Computed values

Cu3MoO3F3 [R3]
functional: DFT-HSE06
high-frequency dielectric constant: 6.16
refractive index: 2.48
double refraction: 0.668
normal-incidence reflectance below the band gap: 0.181
high-frequency polarizability α∞: 18.0 Å³ per formula unit

SmCdGa [P-62m]
functional: r2SCAN + spin-orbit coupling
remark: The undoped crystal's own electrons and holes change the coefficient by 10 μV/K or more up to 10²⁰ per cm³ at 300 K, up to 10²¹ at 600 K and up to 10²¹ at 900 K, and the second set's often at heavier doping and lower temperature too. Those values, of which some even have their sign reversed, hang on the overlap, and on giving electrons and holes the same relaxation time. r2SCAN can close a real gap. In the DFT code and without spin-orbit coupling, HSE06 gives these bands no gap
intrinsic S at T = 300 K (DOS scattering model): 0 μV/K
intrinsic S at T = 600 K (DOS scattering model): -2 μV/K
intrinsic S at T = 900 K (DOS scattering model): -3 μV/K

Cs4SrI6 [R-3c]
functional: r2SCAN+rVV10
high-frequency edge of the phonon DOS: 139 cm^-1
highest zone-center longitudinal optical phonon frequency: 139 cm^-1
average phonon frequency: 60 cm^-1
Debye temperature from the mean lattice vibrational frequency: 116 K
widest gap in the phonon density of states: 31 cm^-1
energy of zero-point lattice vibrations: 11.2 meV/atom

Cu2CdSiTe2S2 [C2]
functional: DFT-r2SCAN
E_form: -0.40 eV/atom

Ba2TiO4 [P2_1/c]
functional: DFT-r2SCAN
static k value: 14.5

MnSnGeO6 [P4_2nm], T = 600 K
functional: r2SCAN+U
frequency at which the normalised accumulated lattice thermal conductivity for 100 nm crystallites reaches 50%: 120 cm^-1
frequency at which the normalised accumulated lattice thermal conductivity for 100 nm crystallites reaches 90%: 277 cm^-1

M'-type YTaO4
functional: DFT-r2SCAN
axial thermal expansivity (1/a)(da/dT) at 300 K: 4.1 ppm/°C
coefficient of linear thermal expansion (CLTE) parallel to b at 300 K: 15.4 ppm/°C
c-axis CTE at 300 K: 4.3 ppm/°C
lab value: YTaO4 (C2/c): linear thermal expansion coefficient = 10 10⁻⁶/K (polycrystal, 298 to 1673 K, push-rod dilatometry)

ZnSe [R3m]
functional: DFT-r2SCAN
remark: signs depend on the cell's orientation
lattice contribution to the linear electro-optic coefficient r33: -0.27 pm/V
lattice contribution to the linear electro-optic coefficient r13: 0.19 pm/V
lattice contribution to the linear electro-optic coefficient r51: 0.18 pm/V
lattice contribution to the linear electro-optic coefficient r22: -0.05 pm/V

CaB3O3(OH)5·H2O [P-1]
functional: r2SCAN and r2SCAN+rVV10
highest infrared-active longitudinal optical mode frequency: 3749 cm^-1

Na3Ca3AlSb4 [P6_3mc], T = 300 K
functional: r2SCAN+rVV10
frequency at which the normalised accumulated lattice thermal conductivity for 100 nm crystallites reaches 50%: 32 cm^-1
frequency at which the normalised accumulated lattice thermal conductivity for 100 nm crystallites reaches 90%: 104 cm^-1

AgMgVO4 [I-4]
functional: DFT-r2SCAN
remark: signs depend on the cell's orientation
purely electronic Pockels coefficient r13: -2.13 pm/V
purely electronic Pockels coefficient r41: 1.37 pm/V
purely electronic Pockels coefficient r51: -1.95 pm/V
purely electronic Pockels coefficient r63: 1.50 pm/V

ZnS [P3m1], at 600 K
functional: DFT-r2SCAN
cubic-to-harmonic force ratio in percent at classical thermal displacements: 29
Γ_4ph as a percentage of Γ_total for heat-carrying phonons: 32
coherence contribution to lattice thermal conductivity in percent: 4